DFT results

## Ba2ScTaO6 [P4/mmm], -1% uniaxial strain along [001]
LDA results
cell volume per atom: 13 Å^3/atom

## CO2 [Pbcn], -2.25% biaxial strain in the (100) plane
HSE06+D3 results
cell volume per atom: 15 Å^3/atom
expt.: unstrained CO2 (Pa-3): volume = 14.82 Å³/atom (150 K, diffraction)

## Ti6W5Al [Immm]
PBEsol results
cell volume per atom: 16 Å^3/atom

## PtSi4 [Ccce], at 7.5 GPa
r2SCAN results
cell volume per atom: 15 Å^3/atom

## YZrNO2 [I212121]
r2SCAN results
cell volume per atom: 13 Å^3/atom

## YCr2Ge2 [I4/mmm]
PET-OMat-S (machine-learned potential) results
cell volume per atom: 17 Å^3/atom

## Ca2FeRu3Si2P2 [Ima2]
r2SCAN results
cell volume per atom: 16 Å^3/atom

## Hf2MnCo3 [R-3m], -0.5% biaxial strain in the (0001) plane
LDA results
cell volume per atom: 13 Å^3/atom

## Be4Zn2Se5Te [P3m1]
PET-OMat-S (machine-learned potential) results
cell volume per atom: 20 Å^3/atom

## PtGe3Ni2Si3 [Amm2], at 8 GPa
r2SCAN results
cell volume per atom: 14 Å^3/atom

## C26H16O2 [P21/c]
HSE06+D3 results
cell volume per atom: 10 Å^3/atom
expt.: volume = 10.26 Å³/atom (296 K, diffraction)

## Hf5IrGa2 [I4/mmm]
PBEsol results
cell volume per atom: 18 Å^3/atom

## Ca2LaRuO6 [C2/m]
HSE06 results
cell volume per atom: 14 Å^3/atom

## LaNiO3 [R-3c], +1.2% uniaxial strain along [1-100]
SevenNet-0 (machine-learned potential) results
cell volume per atom: 12 Å^3/atom
expt.: unstrained LaNiO3 (R-3c): volume = 11.25 Å³/atom (diffraction)

## CoGa2SSe3 [P1]
HSE06 results
remark: not the ground state
cell volume per atom: 24 Å^3/atom

## NaCl-type CeS
PET-OMat-S (machine-learned potential) results
cell volume per atom: 23 Å^3/atom
expt.: volume = 24.11 Å³/atom (diffraction)

## Ba4TeSI2 [P-1]
MACE-MPA-0 (machine-learned potential) results
cell volume per atom: 41 Å^3/atom

## MgLa2Cu3Al4 [P-4m2]
HSE06 results
cell volume per atom: 20 Å^3/atom

## InGa2Al3As6 [P3m1]
rSCAN results
cell volume per atom: 24 Å^3/atom

## Cd3Zn5S4Se4 [P3m1], at 4 GPa
Stillinger-Weber (force field) results
cell volume per atom: 22 Å^3/atom

## Ca2Au2Cu3 [C2/m]
r2SCAN results
cell volume per atom: 19 Å^3/atom

## WGaF6 [F-43m]
PET-MAD-S 1.6 (machine-learned potential) results
cell volume per atom: 19 Å^3/atom

## FeSbO4 [I41md], no spin
r2SCAN results
cell volume per atom: 10 Å^3/atom

## PuPb [Cmmm]
r2SCAN results
cell volume per atom: 28 Å^3/atom

## TiTa2NbO8 [C222]
SevenNet-l3i5 (machine-learned potential) results
cell volume per atom: 13 Å^3/atom

## TiNi4Au [F-43m], at 10 GPa
vdW-DF3-opt2 results
cell volume per atom: 12 Å^3/atom

## C10H8I2F2N2Pt [P-1], at 0.5 GPa
r2SCAN+rVV10 results
cell volume per atom: 13 Å^3/atom

## Co2Ni2Cu3 [Imm2]
EAM (force field) results
cell volume per atom: 11 Å^3/atom

## TaRhNiZn [I-4m2]
PET-OMat-S (machine-learned potential) results
cell volume per atom: 14 Å^3/atom

## CaPdSn2 [Cmcm]
HSE06 results
cell volume per atom: 25 Å^3/atom

## Co7Rh [I4/mmm]
PBEsol results
remark: doubtful: it relaxed to a cell whose proportions differ from the given one's by over 8%
cell volume per atom: 11 Å^3/atom

## MnNiSeS [Pmm2]
rev-vdW-DF2 results
cell volume per atom: 17 Å^3/atom